r2SCAN meta-GGA run on Mg8Ag6AlGa (I4/mmm) finished: formation energy = -0.16 eV per atom
optPBE-vdW run on LiSeAsTe (Cm) finished: volume = 25.1 Å³ per atom
SevenNet-l3i5 (machine-learned potential) run on PrTiGe (P4/nmm), +0.8% equibiaxial strain in (100) finished: energy relative to the unstrained cell = 0.847 meV/atom, mean in-plane stress, positive in tension = 0.736 GPa
r2SCAN meta-GGA run on Pb3ZrTiRuO9 (Amm2), +2.4% equibiaxial strain in (100) finished: volume = 13.6 Å³ per atom
PET-OMat-S+D3(BJ) (machine-learned potential) run on SO2 (Aea2) finished: volume = 17.8 Å³ per atom [measured: volume 18.45 Å³/atom (143 K, diffraction)]
HSEsol run on FeNi5 (P4/mmm), +2% equibiaxial strain in (001) finished: net magnetic moment = 1.14 μB per atom
PET-OMat-S (machine-learned potential) run on VRuCoCd (P4mm) finished: lowest optical phonon at the zone centre (negative if imaginary) = 110.5 cm⁻¹
r2SCAN meta-GGA run on Ba4Co (Fdd2) finished: density of states within about 0.2 eV of the Fermi level = 1.003 states/eV per atom
MACE-MPA-0 (machine-learned potential) run on Ti3WRu3Co (P4mm) finished: volume = 14.3 Å³ per atom
HSE12s run on YScGa6 (P4/mmm) finished: theoretical band gap = 0.00 eV
GGA-PBEsol run on Hf4N3 (R-3m), -3% equibiaxial strain in (0001) finished: volume = 12.5 Å³ per atom
r2SCAN meta-GGA run on MnCo4In3 (R-3m) finished: net magnetic moment = 0.94 μB per atom
r2SCAN meta-GGA run on Zr3MoC4 (R-3m) finished: density of states within about 0.2 eV of the Fermi level = 0.228 states/eV per atom, shear modulus (Hill average) = 183.0 GPa, Young's modulus (Hill average) = 444.0 GPa, elastic constant C11 = 491.1 GPa, elastic constant C12 = 129.3 GPa, elastic constant C13 = 147.9 GPa
SevenNet-l3i5 (machine-learned potential) run on ZrV3 (P4/nmm) (remark: without LO-TO splitting) finished: highest zone-center phonon frequency = 243 cm⁻¹
r2SCAN meta-GGA run on VWB2 (Amm2) finished: density of states within about 0.2 eV of the Fermi level = 0.422 states/eV per atom, mean Fermi velocity = 4.875 10⁵ m/s
vdW-DF-cx run on CdCrSi4O10 (P4/ncc) finished: largest spin moment on one atom = 3.653 μB
SevenNet-0+D3(BJ) (machine-learned potential) run on CdTl4P4Se (R3m), +1.2% axial strain in the [1-100] direction finished: energy relative to the unstrained cell = 0.455 meV/atom, uniaxial stress, positive in tension = 0.445 GPa
HSE06 hybrid DFT run on CaMgPt4 (F-43m) finished: density of states within about 0.2 eV of the Fermi level = 0.508 states/eV per atom
r2SCAN meta-GGA run on NbIrGa5 (P4/mmm), at 5 GPa finished: lattice constant a = 4.155 Å, lattice constant c = 6.409 Å, density = 9.511 g/cm³, mean distance to the nearest neighbour = 2.571 Å, shortest distance from Ga to its first shell of neighbours = 2.494 Å, longest distance from Ga to its first shell of neighbours = 2.938 Å
TASK run on InBi (P4/mmm) (remark: doubtful) finished: mean Fermi velocity = 9.453 10⁵ m/s
PET-OMAD-S (machine-learned potential) run on MgIn2SnN4 (Pmm2) finished: formation energy = -0.12 eV per atom
DFT-LDA run on Cs2PbHfSe4 (P2/m) finished: volume = 30.3 Å³ per atom
GGA-PBEsol run on AlPt (P4/mmm) finished: density = 12.87 g/cm³, mean distance to the nearest neighbour = 2.650 Å, lattice constant a = 3.040 Å, lattice constant c = 3.102 Å, mean distance from the Al site to its 12 nearest neighbours = 2.780 Å [measured: AlPt (P213): density 12.8 g/cm³ (X-ray)]
GGA-PBEsol run on Co3Pt4Cu5 (P3m1) (remark: without LO-TO splitting) finished: highest zone-center phonon frequency = 306 cm⁻¹
rVV10 run on ZrSe2 (P63mc) finished: bulk modulus = 35 GPa
r2SCAN meta-GGA run on Sn2Te3 (R-3m), +3.6% equibiaxial strain in (0001) finished: density of states within about 0.2 eV of the Fermi level = 0.465 states/eV per atom
GLLB-SC run on Pb2HgTe2Cl2 (C2/m) finished: mean electron effective mass = 0.39 electron masses
HSE06+BSE run on Ge2H6O2S (Cmcm) finished: binding energy of the lowest direct exciton = 1.174 eV, energy of the lowest bright exciton = 3.171 eV, refractive index at 589 nm with excitons = 1.963
vdW-DF-cx run on Ni3AlZn2Ga (C2/m) finished: density of states within about 0.2 eV of the Fermi level = 0.510 states/eV per atom
TASK run on Pb3Cd2Te5 (R-3m) finished: theoretical band gap = 0.46 eV
r2SCANh run on Ta2VO6 (P42/mnm), -1% equibiaxial strain in (100) (remark: not the ground state) finished: net magnetic moment = 0.33 μB per atom
HSE06+D3 run on SnClI3 (P63mc) finished: volume = 49.7 Å³ per atom